[PBEsol] tetragonal Cu2 Lu1 O2 Sc1 Se2 in P4mm: calculated electronic band gap = 1.22 eV
[HSEsol] anorpiment (arsenious sulfide) in P-1, at 2 GPa: calculated electronic band gap = 2.33 eV [experimental value: As2S3 (monoclinic alpha (orpiment), P21/c) at ambient pressure: band gap 2.7 eV (optical absorption)]
[PET-MAD-S 1.6 (machine-learned potential)] trigonal Cd1 Se3 Sn3 Te3 Zn2 in P31m: bulk modulus B0 = 39 GPa
[r²SCAN] monoclinic As2 C1 S3 Y6 in C2/m: average volume per atom = 21.8 Å^3/atom